First-principles data

InGaS3 in R32, (10-10) surface, 3.7 Å film / HSE06@PBE / ionization potential (IP) 7.08 eV
alpha-quartz SiO2, (0001) surface plane, 9.1 Å thick / PBE / E_vac − E_CBM 4.86 eV [experiment: SiO2 (phase not stated): electron affinity 0.9 eV]
Pt1 S3 Se3 Sn2 in Cm, ultrathin sheet, 2L / r2SCAN+rVV10 / energy of cleavage 0.30 J/m2
K2NiF4-type Sr2CrO4 / PBEsol / cell parameter a 3.751 Å / lattice constant c 12.52 Å [experiment: a = 3.819, c = 12.505 Å (powder XRD)]